Simulation summary

Ba8Sr8Ca7ZnMo8O48 [F-43m] | r²SCAN | density ρ: 5.37 g/cm3 | ΔE vs. competing phases: 38 meV per atom | atomization energy per atom: 5.70 eV per atom
VAl(010) surface [Cmmm] | r²SCAN | workfunction: 4.26 eV
cubic perovskite SrSiO3 | HSE06 | cell volume per atom: 9.7 Å3/atom; vs expt.: SrSiO3 (C2/c): volume 14.92 Å³/atom (293 K, diffraction)
TaAlB4 [P6/mmm] | PBEsol | magnetization M: 0.00 μ_B/atom
BaAuSn3(103) surface [I4mm] | LDA | surface energy σ: 0.71 J/m²
Pt5Cd [P4/mmm] | r²SCAN | density ρ: 19.01 g/cm3 | atomization energy per atom: 5.03 eV per atom | DOS(E_F): 0.989 per eV per atom
Mg8GaIr7F48 [R-3] | r²SCAN (remark: the magnetic order is undecided) | maximum magnetic moment on an individual atom: 0.58 Bohr magnetons | magnetization: 0.12 T | absolute spin polarisation at the Fermi level: 100 % | lowest energy among non-FM spin configurations, referenced to FM: 1 meV per magnetic atom
Sn2O3 [P21/c] | HSE06 | cell volume per atom: 15.3 Å3/atom